First-principles data

compound, space group, case, experiment, functional, remark, energy of formation [eV per atom]
WHfS4, P-3m1, -, -, PBE+D3(BJ), -, -1.14
orthorhombic MoWTaAs3, Amm2, -, -, PET-MAD-S 1.6 (machine-learned potential), -, -0.24
In2GaAs3, Imm2, -, -, SevenNet-0 (machine-learned potential), -, -0.26
Sn5Se2Te3, R-3m, -, -, DFT-r2SCAN, -, -0.32
tetragonal CdZr2, I4/mmm, -, -, DFT-PBE, doubtful: it includes the strain energy of another functional's geometry, -0.15
SnTiO3, Amm2, -, -, DFT-r2SCAN, -, -2.48
MgHg2ZnS4, Pmm2, -, -, DFT-PBEsol, -, -0.63
ErCo9In2, P63/mmc, -, -, DFT-PBE, -, -0.02
tetragonal NbGaPb2O6, P4/mmm, -, -, SevenNet-l3i5 (machine-learned potential), -, -1.79
Hf5CN4, R-3m, -, -, DFT-PBEsol, -, -1.81
TaWS3Se, P3m1, -, -, rev-vdW-DF2, -, -0.97
Fe4CoNi, Amm2, -, -, DFT-r2SCAN, doubtful: it includes the strain energy of another functional's geometry, -0.10
monoclinic Sn3Si5, Pm, -, -, PET-OMAD-S (machine-learned potential), -, 0.11
rhombohedral Cd2V5C3, R-3m, -, -, DFT-PBE, -, -0.34
hexagonal Zn2CdO3, P63mc, -, -, DFT-r2SCAN, -, -1.44
Mg3P2, Pn-3m, -, Mg3P2 (Ia-3): formation enthalpy = -464 kJ/mol (298 K), DFT-PBEsol, -, -0.47
rhombohedral WSiC2, R3m, -, -, DFT-PBE, -, 0.28
Li2MgHg, Fm-3m, -, -, DFT (LDA), -, -0.34
TiF3, -, nanosheet, -, SevenNet-l3i5 (machine-learned potential), -, -3.25
monoclinic Ir4GeSi3, Pm, -, -, AM05, doubtful: it includes the strain energy of another functional's geometry, -0.62
orthorhombic Ga3PAsSb, Imm2, -, -, PET-MAD-S 1.6 (machine-learned potential), -, -0.35
orthorhombic BaSi, Cmcm, -, "formation enthalpy = -100.2 kJ/mol (powder, Knudsen effusion vapour pressures)", DFT-PBE, doubtful: it includes the strain energy of another functional's geometry, -0.43
tetragonal GeSiS4, I-4, -, -, MACE-MPA-0+D3(BJ) (machine-learned potential), -, -0.59
cubic YB6, Pm-3m, -, -, DFT-r2SCAN, -, -0.47